{"compound": "Y2Sb6Si2B9N9Te6", "space_group": "P3", "method": "r2SCAN+D4", "formation energy [eV per atom]": -1.0}
{"compound": "BeAl2SiN4", "space_group": "Pc", "method": "DFT-r2SCAN", "formation energy [eV per atom]": -1.5}
{"compound": "Nd4Cu5O11", "space_group": "C2/m", "method": "r2SCAN+U", "formation energy [eV per atom]": -2.2}
{"compound": "La2TiAu4O2", "space_group": "Cmcm", "method": "DFT-r2SCAN", "formation energy [eV per atom]": -1.7}
{"compound": "ScInHfS5", "space_group": "Cm", "method": "r2SCAN+rVV10", "formation energy [eV per atom]": -1.5}
{"compound": "LaGeO2(PO4)", "space_group": "P-42_1m", "method": "r2SCAN+rVV10", "formation energy [eV per atom]": -2.6}
{"compound": "Ti2VMn", "space_group": "Fm-3m", "method": "revTPSS", "formation energy [eV per atom]": -0.1}
{"compound": "ZnTe", "space_group": "R3m", "method": "HSE06+D3", "formation energy [eV per atom]": -0.5, "observed": "ZnTe (F-43m): formation enthalpy = -120 kJ/mol (298 K, thermochemical tables)"}